{"compound": "CsSrBr3", "space_group": "Cm", "method": "DFT (PBEsol)", "atomic volume [Å3/atom]": 41.4}
{"compound": "Hf1 S1 Se3 V1", "space_group": "#156", "system": "+1% uniaxial strain along [1-100]", "method": "PBE+D3(BJ)", "atomic volume [Å3/atom]": 21.1}
{"compound": "anatase-type zirconium dioxide", "space_group": "#141", "method": "PET-OMAD-S (machine-learned potential)", "atomic volume [Å3/atom]": 14.2, "lab value": "ZrO2 (P21/c): volume = 11.88 Å³/atom (diffraction)"}
{"compound": "MgZn2O3", "space_group": "P63mc", "system": "at 12 GPa", "method": "DFT (PBEsol)", "atomic volume [Å3/atom]": 11.0}
{"compound": "Al1 As1 In3 P3", "space_group": "#156", "system": "+0.75% uniaxial strain along [0001]", "method": "r2SCAN meta-GGA", "atomic volume [Å3/atom]": 25.1}
{"compound": "Zn2STe", "space_group": "P3m1", "method": "PET-OMAD-S (machine-learned potential)", "atomic volume [Å3/atom]": 23.5}
{"compound": "Ga1 In1 Se2", "space_group": "#160", "method": "PBE+D3(BJ)", "atomic volume [Å3/atom]": 26.6}
{"compound": "N4 Nb1 Ta1 Ti2", "space_group": "#10", "system": "at 8 GPa", "method": "PET-OMAD-S (machine-learned potential)", "atomic volume [Å3/atom]": 9.6}